Simulation summary

compound; symmetry; case; theory; volume [Å³/atom]; lab value
Ga2STe2; Cc, #9; -; r2SCAN meta-GGA; 30.3; -
ordered Sr0.5Ca0.5AgGa; P-3m1, #164; -; HSE12s+SOC; 24.7; -
Ca4Zn3HgAs4; P1; -; DFT (PBEsol); 22.8; -
YSc2InN4; P-42m; -; rSCAN; 15.5; -
HSY; P63/mmc, #194; +1% biaxial strain in the (11-20) plane; HSE06 hybrid DFT; 15.2; -
Mo3WO12; P1; -; HSE06 hybrid DFT; 13.8; -
RhNiMg2; P4/mmm; -; MACE-MPA-0 (machine-learned potential); 14.8; -
Au2In2PbSb; R3m; -; r2SCAN meta-GGA; 25.7; -
CoI3; R-3; at 1.5 GPa; vdW-DF-cx; 28.1; -
O8PtSSe; Cm, #8; -; MACE-MPA-0+D3(BJ) (machine-learned potential); 14.9; -
CeFeGe3; I4mm, #107; at 5 GPa; DFT (PBEsol); 16.9; -
Al5PAs4; I-4; -; r2SCAN meta-GGA; 22.4; -
Ca3SnTe4; Pm-3m, #221; -; SG4; 31.3; -
NiPd2Sn; P4/mmm, #123; -; MS-B86bl; 14.8; -
titanium(IV) telluride; Fd-3m, #227; -; SCAN; 28.1; TiTe2 (P-3m1): volume = 26.76 Å³/atom (diffraction)
ordered Mg0.25Zn0.75S0.5Se0.5; Pm, #6; -; DFT-LDA; 21.1; -
AgCuSi2Sr; F222, #22; -; vdW-DF-cx; 18.5; -
OSnTi; P3m1, #156; -; DFT-LDA; 17.8; -
GaLaSiY; Amm2, #38; -; r2SCAN meta-GGA; 25.0; -
As3B5N2; R3m, #160; -; DFT (PBEsol); 10.5; -
FeRh2Ti3; P4/mmm, #123; -; r2SCAN meta-GGA; 14.1; -
HfFeIrGa; F-43m; -; TM; 14.4; -
MgZn2Se3; I-4m2; -2% biaxial strain in the (001) plane; r2SCAN meta-GGA; 23.4; -
SiSeS; P2/m; -; DFT-LDA; 19.1; -
indium orthoniobate; F-43m, #216; -; MACE-MPA-0 (machine-learned potential); 30.6; InNbO4 (P2/c): volume = 11.96 Å³/atom (diffraction)
InZn3Zr4; P4/mmm, #123; -; DFT (PBEsol); 18.7; -
OTi3; R-3c, #167; -; vdW-DF2; 14.4; OTi3 (P-31c): volume = 13.72 Å³/atom (diffraction)
AgLuS3Sr; Cmcm, #63; -; r2SCAN meta-GGA; 22.4; -
fluorite-type cobalt disilicide; Fm-3m, #225; +1% biaxial strain in the (110) plane; SCAN+rVV10; 12.5; unstrained CoSi2 (Fm-3m): volume = 12.87 Å³/atom (diffraction)
Ag2BeSiTe4; I-4, #82; -; DFT (PBEsol); 27.2; -
VRh3; Pm-3m; +1.2% uniaxial strain along [001]; MS1; 13.4; unstrained VRh3 (Pm-3m): volume = 13.55 Å³/atom (diffraction)
Mg4NiRh; I422, #97; -; OFR2; 17.3; -